## Cu4ZrY3 in No. 123
r2SCAN meta-GGA results
total magnetic moment per atom: 0.0 Bohr magnetons per atom

## Pr4N2Se3 in No. 15
r2SCAN shifted to the HSE06 gap results
long-wavelength index of refraction: 2.62
electronic part of the relative permittivity (εel): 6.84
RI at 589 nm: 2.84
long-wavelength refractive-index anisotropy: 0.059
optical anisotropy Δn (589 nm): 0.092
direct-transition absorption onset at α = 1 × 10⁴ cm⁻¹: 2.39 eV

## TcI2Cl2 in No. 71
r2SCAN+rVV10 results
⟨μ_spin(Tc)⟩ including induced moments: 2 Bohr magnetons

## Ba2CoB2O6 in No. 12
r2SCAN+U results
second-order elastic constant C46: 11.7 GPa

## Ag3Ce2LiS6 in No. 12
r2SCAN meta-GGA results
energy offset between the first and second valence bands: 0.18 eV

## C4H5O4NS in No. 2
r2SCAN+rVV10 results
average atomic basin volume of carbon from Bader analysis: 8.4 Å3
average atomic basin volume of hydrogen from Bader analysis: 5.1 Å3
average atomic basin volume of oxygen from Bader analysis: 16.9 Å3
average atomic basin volume of nitrogen from Bader analysis: 13.8 Å3
average atomic basin volume of sulfur from Bader analysis: 4.1 Å3

## SnRuCa2N in No. 123
r2SCAN meta-GGA results
computed E_gap: 0.0 eV

## YTb3S6 in No. 148
HSE06 hybrid DFT results
remark: 4f levels left out
computed smallest valence-to-conduction band separation at the same k-point: 3.58 eV

## BaSe3 in No. 7
r2SCAN+rVV10 shifted to the HSE06 gap results
long-wavelength index of refraction: 2.58
electronic part of the relative permittivity (εel): 6.64
RI at 589 nm: 2.92
long-wavelength refractive-index anisotropy: 0.491
optical anisotropy Δn (589 nm): 0.802
direct-transition absorption onset at α = 1 × 10⁴ cm⁻¹: 1.55 eV

## Pd5Sc4Ca in No. 123
r2SCAN meta-GGA results
D(EF): 0.53 per eV per atom

## Cr3AlC2 in P63/mmc
r2SCAN meta-GGA results
bare intraband plasma frequency ħω_p: 3.18 eV
minimum Drude plasma frequency over polarization directions: 2.22 eV
lowest plasmon energy: 12.94 eV
solar absorptance at zero transmittance: 47 %
visible light transmittance of a 10 nm film: 30 %
energy width ΔE of the hyperbolic window: 0.00 eV

## Al2Ni4TiSc in No. 123
r2SCAN meta-GGA results
shear elastic modulus: 72.0 GPa
E-modulus: 188 GPa
Poisson's ratio σ: 0.30
density: 6.08 g/cc
incompressibility K: 159 GPa
universal anisotropy index A^U: 0.47

## Fe6HfGe6 in No. 191
r2SCAN meta-GGA results
maximum integrated spin magnetization within an atomic sphere: 2.52 Bohr magnetons
stabilization energy of the best altermagnetic state over the best competing magnetic state: -291 meV per magnetic atom
measured: ordered moment = 1.9 μB (for Fe, powder neutron diffraction at low temperature)

## NbGdNaKO5 in No. 129
r2SCAN meta-GGA results
second-order elastic constant C11: 200 GPa
second-order elastic constant C12: 39.8 GPa
second-order elastic constant C13: 49.1 GPa
second-order elastic constant C33: 118 GPa
second-order elastic constant C44: 31.8 GPa
second-order elastic constant C66: 32.9 GPa

## Y8NSe4S3 in R-3m
r2SCAN meta-GGA results
size of the S NMR quadrupolar coupling CQ: 1.80 MHz
highest nuclear quadrupole resonance frequency of sulfur: 0.957 MHz

## SrCuSe2O6 in No. 15
r2SCAN meta-GGA results
valence-band separation Ev1 − Ev2 within the VBM spin channel: 0.00 eV

## SrZn6Al4 in P-6m2
r2SCAN meta-GGA results
imaginary part of the interband dielectric function at 0.5 eV: 127
imaginary part of the interband dielectric function at 0.75 eV: 91
imaginary part of the interband dielectric function at 1 eV: 65
imaginary part of the interband dielectric function at 1.25 eV: 86
imaginary part of the interband dielectric function at 1.5 eV: 57
imaginary part of the interband dielectric function at 2 eV: 32

## BiTlBr4 in No. 15
r2SCAN shifted to the HSE06 gap + SOC results
computed absorption onset energy minus bandgap: 0.15 eV
direct-transition absorption onset at α = 10 × 10⁴ cm⁻¹: 2.96 eV
linear absorption coefficient (direct transitions, 589 nm): 0.00 per μm
ideal PCE at 0.5 μm absorber thickness (direct transitions only): 7.7 %

## Sn3CuIr4La2 in No. 115
r2SCAN meta-GGA results
L*: 76
a* coordinate in CIELAB color space: 2
b*: 0.00
CIELAB chroma: 2

## C20H22F4O6S2 in No. 5
r2SCAN+rVV10 results
electron effective mass along the b axis: 1.7 m_e
me*[001]: 19 m_e

## C12H12Eu2O16 in P-1
r2SCAN+rVV10 results
second-order elastic constant C24: 17.1 GPa
second-order elastic constant C25: 12.6 GPa
second-order elastic constant C26: 5.7 GPa
second-order elastic constant C34: 25.8 GPa
second-order elastic constant C35: -2.0 GPa
second-order elastic constant C36: 5.4 GPa

## Ca2CoRh2Ir2B4 in Fmmm
r2SCAN meta-GGA results
cell volume per atom: 13 Å3/atom

## (NH3OH)C3H2O2N9 in No. 1
r2SCAN+rVV10 shifted to the HSE06 gap results
computed absorption onset energy minus bandgap: 0.32 eV
direct-transition absorption onset at α = 10 × 10⁴ cm⁻¹: 2.51 eV
linear absorption coefficient (direct transitions, 589 nm): 0.00 per μm
ideal PCE at 0.5 μm absorber thickness (direct transitions only): 9.0 %

## Sc6SbP2S3 in No. 12
r2SCAN meta-GGA results
real part of the relative permittivity at 633 nm: 4.5
imaginary permittivity ε″ at 633 nm: 6.5

## IrSeI in No. 12
r2SCAN+rVV10 results
me* (5° from [001]): 0.26 m_e
electron effective mass along the b axis: 0.64 m_e
me* at 5° from the (100) plane normal: 1.0 m_e

## Ag2PtMg in No. 123
r2SCAN meta-GGA results
D(EF): 0.24 per eV per atom

## CrMoV2 in No. 123
r2SCAN meta-GGA results
real part of the relative permittivity at 633 nm: 7.9
imaginary permittivity ε″ at 633 nm: 33

## GaTeSe2 in No. 6
r2SCAN+rVV10 results
closest Ga–Se contact distance: 2.33 Å
closest Ga–Te contact distance: 2.69 Å
closest Te–Se contact distance: 2.78 Å

## Pt2ScCa in No. 123
r2SCAN meta-GGA results
reflectivity at 450 nm: 47 %
reflectivity at 550 nm: 60 %
reflectivity at 633 nm: 70 %
reflectivity at 650 nm: 71 %

## GaRh3La2Si4 in No. 115
r2SCAN meta-GGA results
computed E_gap: 0.0 eV

## Bi2PtIrO8 in P2/m
r2SCAN meta-GGA results
computed E_gap: 0.0 eV

## CaPd4Bi2 in P42/mnm
r2SCAN meta-GGA results
remark: metallic, and in good metals electrons carry most of the heat
bulk-to-shear modulus ratio: 4.16
speed of longitudinal sound waves: 3.53 km s⁻¹
speed of sound (transverse waves): 1.50 km s⁻¹
mean sound velocity vm: 1.70 km s⁻¹
ΘD: 184 K
minimum lattice thermal conductivity: 0.48 W/m-K